Calculated properties

r2SCAN predicts that the V-Mn-Fe compound VMn$_{2}$Fe (space group F-43m) has an atomic volume of 13.7 A^3/atom.

r2SCAN gives Th$_{2}$Fe$_{2}$Si$_{2}$C (space group C2/m) an atomic volume of 17.3 A^3/atom.

r²SCAN+U predicts that Na$_{2}$Cu$_{3}$(SeO$_{3}$)$_{4}$·4H$_{2}$O (space group P2$_{1}$/c) has an atomic volume of 11.1 A^3/atom. Experiment gives it a volume of 11.22 Å³/atom (296 K, diffraction).

r2SCAN predicts that Ca$_{2}$Rh$_{5}$InGe$_{2}$ (calcium rhodium indium germanide) (space group P4/mbm) has an atomic volume of 17.1 A^3/atom.

r²SCAN+rVV10 gives the Cs-Hg-Bi compound Cs$_{5}$HgBi$_{2}$ (space group C2/c) an atomic volume of 52.4 A^3/atom.

r2SCAN predicts that ordered Ba$_{0.5}$Sr$_{0.5}$RhN (space group No. 115) has an atomic volume of 19.5 A^3/atom.

r2SCAN predicts that Ca$_{2}$RhO$_{3}$ (calcium rhodium oxide) (space group Immm) has an atomic volume of 12.9 A^3/atom.

r²SCAN+rVV10 gives Cs$_{2}$RbSbBr$_{6}$ (space group P2$_{1}$/c) an atomic volume of 40.3 A^3/atom.

r2SCAN predicts that SrCuS$_{2}$ (strontium copper sulfide) (space group P4/nmm) has an atomic volume of 21.1 A^3/atom.

r2SCAN predicts that Zr2Zn3In3 (space group Pmmm) has an atomic volume of 19.1 A^3/atom.

r2SCAN gives NaPtAuO$_{4}$ (sodium platinum gold oxide) (space group Imma) an atomic volume of 13.6 A^3/atom.

r²SCAN+rVV10 gives BaBiSe$_{3}$ (barium bismuth selenide) (space group C2/m) an atomic volume of 33.6 A^3/atom. In the lab, BaBiSe3 (P212121) shows a volume of 30.14 Å³/atom (diffraction).